Calculated properties

RPA@r2SCAN gives C40 VSi2 (P6222) an energy of formation of -0.40 eV per atom. In experiments on VSi2 (P6222), the formation enthalpy is -30 kcal/mol (298 K).
HSE06 predicts that AuNPdSr₂ (#123) (remark: doubtful) has a theoretical smallest direct gap of 0.535 eV.
PET-OMAD-S (machine-learned potential) predicts that Bi₂SSc₃ (#71) has a shear modulus (Hill average) of 23.17 GPa, a Young's modulus (Hill average) of 62.72 GPa, a Poisson's ratio (Hill average) of 0.354, a longitudinal speed of sound in a polycrystal of 3.817 km/s, a transverse speed of sound in a polycrystal of 1.815 km/s and an elastic Debye temperature of 213.7 K.
r2SCAN gives rhombohedral C₆Ca a lattice constant a of 4.329 Å, a lattice constant c of 13.38 Å, a density of 2.573 g/cm³ and a mean distance to the nearest neighbour of 1.616 Å. Measurements on it find a = 4.33, c = 13.57 Å (X-ray diffraction).
MACE-MPA-0 (machine-learned potential) gives yttrium pyrogermanate (#11) an energy of formation of -2.75 eV per atom.
rev-vdW-DF2 gives Ti2Rh (I4/mmm) a volume of 15.2 Å³ per atom.
PBEsol predicts that O₂SScY (#99) has a lowest optical phonon at the zone centre (negative if imaginary) of 146.4 cm⁻¹, a mean electronic relative permittivity of 5.030, a long-wavelength refractive index (mean over directions) of 2.243 and a birefringence (extraordinary less ordinary index) of -0.026.
r2SCAN gives InGa2Al2N5 (Imm2) (remark: doubtful) a hole mass (harmonic mean over directions) of 0.589 m_e.
r2SCAN predicts that Zr2Ir3Cd2 (R-3m) has a density of 12.37 g/cm³, a mean distance to the nearest neighbour of 2.736 Å, a lattice constant a of 4.588 Å and a mean distance from the Cd site to its 11 nearest neighbours of 3.018 Å.
HSE06 gives Cs2N3I (P4/mbm) a theoretical smallest direct gap of 5.277 eV.
LDA predicts that AlGaSe₂ (#8) has an energy of formation of -0.64 eV per atom.
PBEsol predicts that BaBr₄Cl₄Sr₃ (#107) has a static permittivity of 8.3.
PBEsol predicts that Ag₃Cd₂ (#71) ([001] axis strained uniaxially by -4.5%) has a volume of 17.6 Å³ per atom.
r2SCAN+D3(BJ) gives CdO₂Rb₂ (#72) a theoretical smallest direct gap of 1.866 eV.
PET-OMat-S (machine-learned potential) gives Hg₄STe₃ (#160) (remark: without LO-TO splitting) a top optical phonon of 222 cm⁻¹.
HSE06 predicts that La2Ge2Se (R-3m) (at 6 GPa) has a volume of 24.0 Å³ per atom.
rVV10 gives SbAs3O2S4 (Cm) a volume of 20.4 Å³ per atom.
r2SCAN+D3(BJ) predicts that Ga₃I₃SeTe₂Zn₃ (#157) (remark: without LO-TO splitting) has a top optical phonon of 286 cm⁻¹.
r2SCAN gives AgIn₃La₂ (#156) (under 6 GPa pressure) a change in volume of -8.452 %.
HSE06+BSE predicts that CaSiP2O8 (C2/m) has a binding energy of the lowest direct exciton of 0.971 eV, an energy of the lowest bright exciton of 6.869 eV and a refractive index at 589 nm with excitons of 1.704.
LDA gives AlAs₃PSb₃ (#160) an energy of formation of 0.11 eV per atom.
rVV10 gives HfPtS₃Se₃Sn (#1) (remark: doubtful: the cell and its end members may not have kept one structure) an energy of mixing from HfSnPtS6 and HfSnPtSe6 in the P312 structure of -4.025 meV/atom.
PET-OMAD-S (machine-learned potential) gives NbV₄Zr (#216) a volume of 15.3 Å³ per atom.
GFN1-xTB (tight binding) predicts that Ga4P2AsSb (P-42m) has a bulk modulus of 63 GPa.